Simulation summary

* rhombohedral TaSnTiS6 in #146: rev-vdW-DF2 volume 21.1 Å3/atom
* wolframite-type scandium orthotantalate: PBE volume 11.9 Å3/atom
* MgCd3O4 in Pm-3m: PBE volume 12.9 Å3/atom
* WAu in Pm-3m: EAM (force field) volume 17.0 Å3/atom
* rock-salt NaCl in Fm-3m: rev-vdW-DF2 volume 22.6 Å3/atom; vs measured: volume 22.19 Å³/atom (diffraction)
* tetragonal Cu2AgCo in #123: PBE volume 13.3 Å3/atom
* cubic GaIn3P4 in #215: RPBE volume 25.7 Å3/atom
* orthorhombic AlGa4As5 in #44: PET-OMAD-S (machine-learned potential) volume 22.8 Å3/atom
* orthorhombic Cu3Zn2Ca in #65: PBEsol volume 15.4 Å3/atom
* monoclinic In5AlPAs5 in #6: r²SCAN volume 27.0 Å3/atom
* NaCl-type stannous telluride: r²SCAN volume 32.3 Å3/atom; vs measured: volume 31.11 Å³/atom (diffraction)
* monoclinic Rb3CsSe6 in #8: MACE-MPA-0 (machine-learned potential) (remark: doubtful: it relaxed to a cell whose proportions differ from the given one's by over 8%) volume 37.4 Å3/atom
* tetragonal SnGeO4 in #119: PBE volume 12.5 Å3/atom
* rhombohedral AlScInLuO6 in #146: BLYP volume 12.3 Å3/atom
* monoclinic Al2Ga4SbAs5 in #8: PBEsol volume 23.7 Å3/atom
* PtNiGe2 in Pmn21: PBE volume 15.6 Å3/atom
* trigonal Cd2PCl in #156: r²SCAN volume 28.1 Å3/atom
* CuO in P42/mmc: PBE volume 11.3 Å3/atom; vs measured: CuO (C2/c): volume 9.85 Å³/atom (diffraction)
* orthorhombic Ag2KCsO2 in #71: MACE-MPA-0 (machine-learned potential) volume 26.1 Å3/atom
* zinc-blende BeSe in F-43m: BLYP volume 18.0 Å3/atom
* orthorhombic Bi2S2BrCl in #31: PBE+D3(BJ) volume 26.0 Å3/atom
* cubic GaAl3As4 in #215: MACE-MPA-0 (machine-learned potential) volume 23.5 Å3/atom
* rhombohedral Ni2CoRuSi8 in #166: r²SCAN volume 13.3 Å3/atom
* tetragonal RuCoSi4 in #123: PBE volume 14.0 Å3/atom